Simulation summary

Crystal & Space group & Case & Theory & Remark & Result & lab value \\
\hline
Na$_2$Zn$_3$Te$_4$ & P$\bar{4}$3m & - & LDA & - & lattice parameter a 6.346 Å; ρ 4.889 g/cm^3; mean distance to the closest neighbouring atom 2.732 Å; minimum distance from Na to its nearest neighbors 2.720 Å; maximum distance from Na to its first-shell neighbors 2.776 Å & - \\
Ta$_2$W$_2$Ge$_3$Si$_5$ & Pm & +2.4% uniaxial strain along [001] & r2SCAN & - & atomic volume 14.8 Å³/atom & - \\
Ag$_2$AuSn & Pmmn & - & PBE & - & electronic DOS in a window of about ±0.2 eV centered on the Fermi energy 0.291 states/eV per atom & - \\
tin(IV) oxide & P6$_3$/mmc & - & PBE & doubtful & directional harmonic mean hole mass ⟨1/m$_h$*⟩⁻¹ 3.490 m₀ & - \\
Ga$_2$Al$_3$P$_4$As & R3m & - & revTPSS & - & electron effective mass m* 0.33 m₀ & - \\
Ge$_2$Ga$_2$Te$_5$ & P$\bar{3}$m1 & - & LDA & - & E$_f$ -0.13 eV atom⁻¹ & - \\
SnSi7C8 & Cm & - & LDA & - & atomic volume 10.7 Å³/atom & - \\
GaAlNP & R3m & - & PET-MAD-S 1.6 (machine-learned potential) & - & atomic volume 15.5 Å³/atom & - \\
Cd$_3$HgZn$_2$Te$_6$ & P3m1 & at 4.5 GPa & HSE06@PBE & - & calculated band gap 1.28 eV & - \\
BiSbSeTe$_2$ & - & two-dimensional (2D) nanosheet, +1.5% biaxial strain in its plane & WC & - & E$_{strain}$ 3.601 meV atom⁻¹; mean in-plane 2D stress (positive = tensile) 1.163 N/m & - \\
Pb$_4$SnS$_5$ & Immm & - & r2SCAN & doubtful & electron effective mass m* 0.15 m₀ & - \\
lithium aluminum tetrabromide & Cmmm & - & PBE+D3(BJ) & without LO-TO splitting & highest-frequency Γ mode without LO–TO splitting 356 cm⁻¹ & - \\
cobalt monoselenide & Cmcm & - & PBE & - & atomic volume 14.8 Å³/atom & CoSe (P63/mmc): volume = 15.12 Å³/atom (diffraction) \\
diamond cubic Si & Fd-3m & - & PBE & - & mean high-frequency relative permittivity 12.99; orientationally averaged refractive index in the long-wavelength limit 3.605; birefringence Δn (n$_e$ − n$_o$) 0.000 & electronic permittivity = 11.9 (300 K), refractive index = 3.45 (300 K) \\
Cs$_2$IBr & R$\bar{3}$m & - & PBE0@PBE & - & calculated E$_g$^dir 5.564 eV & - \\
Sc2NBr3 & Ibam & at 3 GPa & WC & - & electron effective mass m* 1.56 m₀ & - \\